Task: estimate the PBE0@PBE result for Ge5HfN8 [I-4, #82].
Answer: calculated energy gap 3.48 eV

Task: estimate the MACE-MPA-0 (machine-learned potential) result for TiNb3Co8 [P-4m2, #115] (-1.5% biaxial strain in the (001) plane, other dimensions held).
Answer: ΔE vs. the undeformed cell 8.841 meV atom⁻¹ and mean in-plane stress σ_∥ (positive = tensile) -7.763 GPa

Q: What does rVV10 give for KZn2Ga [F-43m, #216]?
A: The D(E) averaged from about 0.2 eV below to about 0.2 eV above E_F is 0.487 states/eV per atom and the average v_F is 7.541 10⁵ m/s.

Q: What does PBEsol+SOC give for La2Sn [P6_3/mmc, #194]?
A: The calculated energy gap is 0.00 eV.

Task: estimate the PET-OMat-S+D3(BJ) (machine-learned potential) result for Cs4MnAs2Cl12 [R-3m, #166] (-0.75% uniaxial strain along [1-100]).
Answer: average volume per atom 29.2 Å3/atom

Q: What does PBE+U give for Cs5Mn3O6 [I-42d, #122]?
A: The net magnetization is 1.00 μB/atom.

Q: What does r2SCAN meta-GGA give for Sn2CGe [Cm, #8]?
A: The D(E) averaged from about 0.4 eV below to about 0.4 eV above E_F is 0.123 states/eV per atom.

Task: estimate the DFT (PBEsol) result for aluminum orthotantalate [P-4m2, #115] (at 4.5 GPa).
Answer: average volume per atom 9.6 Å3/atom
In experiments on AlTaO4 (C2/m) at ambient pressure, the volume is 11.73 Å³/atom (diffraction).